Task: estimate the r2SCAN+rVV10 result for YSn2Te4 in #63.
Answer: field gradient Vzz (Y) 6.98 ×10²¹ V/m², field gradient's asymmetry (Y) 0.46, field gradient Vzz (Sn) -6.42 ×10²¹ V/m² and field gradient's asymmetry (Sn) 0.22

Task: estimate the DFT-r2SCAN result for MgZrRh in #129.
Answer: electrons outside the atoms per formula unit 0.04

Q: What does DFT-r2SCAN give for Ta2FeB2 in #71?
A: The colour CIELAB (L*) is 75, the colour CIELAB (a*) is 0.00, the colour CIELAB (b*) is 5 and the colour CIELAB (C*) is 5.

Q: What does r2SCAN+rVV10 give for C10H14N8O2 in P-1?
A: The volume is 8.4 Å³ per atom.
Experimentally, it has a volume of 9.13 Å³/atom (293 K, diffraction).

Q: What does DFT-HSE06 give for K2CaMgBi2 in #115?
A: The calculated least direct gap is 1.20 eV, the calculated band gap with spin-orbit coupling is 0.69 eV and the calculated least direct gap with spin-orbit coupling is 0.69 eV.

Q: What does DFT-r2SCAN give for KCr3Te3 in #176?
A: The quadrupole coupling size (Cr) is 9.54 MHz, the highest NQR line (Cr) is 5.26 MHz, the field gradient Vzz (Te) is -10.6 ×10²¹ V/m² and the field gradient's asymmetry (Te) is 0.81.

Task: estimate the r2SCAN+U+rVV10 result for Mn2SnCl6 in P-31m.
Answer: electron density of states mass 5.1 m_e, effective density of conduction states at 300 K 2.9e+20 per cm³, distance to the next conduction band of its spin 0.00 eV, hole mass 1.4 m_e, hole density of states mass 2.1 m_e and effective density of valence states at 300 K 7.9e+19 per cm³

Q: What does DFT-r2SCAN give for CaYRh2Ga in Imm2?
A: The permittivity at 633 nm (ε1) is 0.46 and the permittivity at 633 nm (ε2) is 13.

Task: estimate the DFT-r2SCAN result for Sc2AgAl2 in C2/m.
Answer: permittivity at 633 nm (ε1) -4.8 and permittivity at 633 nm (ε2) 13

Q: What does r2SCAN+rVV10 give for C10H10Fe2O6Se2Sn in P-1?
A: The formation energy is -0.35 eV per atom.

Task: estimate the DFT-r2SCAN result for Fe4Al3Ge in #123.
Answer: volume 12.3 Å³ per atom

Task: estimate the DFT-r2SCAN result for Y2ScHfN4 in #10.
Answer: elastic constant (C46) 3.0 GPa